{"compound": "In3GaSe2S2", "space_group": "P3m1", "system": "+1.5% biaxial strain in the (0001) plane", "method": "PBE0@PBE", "calculated minimum direct energy gap [eV]": 1.245}
{"compound": "PdTiGe", "space_group": "P4/nmm", "system": "same cell size and shape as MoPdGe", "method": "r2SCAN", "average nearest-neighbor distance [Å]": 2.585, "⟨d_NN⟩ (Ti site, 12-fold coordination) [Å]": 2.758}
{"compound": "CdS (cadmium sulfide)", "space_group": "P63/mmc", "method": "PBE+D3", "volume [Å³/atom]": 20, "experiment": "CdS (F-43m): volume = 24.81 Å³/atom (diffraction)"}
{"compound": "Ta3NbN4O4", "space_group": "Cm", "system": "-3% biaxial strain in the (100) plane, other dimensions held", "method": "PBEsol", "m_e* [m_e]": 0.73}
{"compound": "ordered In0.5GaAl0.5O3", "space_group": "R3", "system": "-1.5% (0001) biaxial strain", "method": "PBE+D3", "m_e* [m_e]": 0.26}
{"compound": "CsCl-type HgMn", "space_group": "Pm-3m", "method": "PBE", "remark": "not the ground state", "net spin moment [μ_B/atom]": 1.9}
{"compound": "CdNa2Se2", "space_group": "Ibam", "method": "PBEsol", "B_0 [GPa]": 25}
{"compound": "BiIn2GaO6", "space_group": "R3", "method": "PBEsol", "volume [Å³/atom]": 13}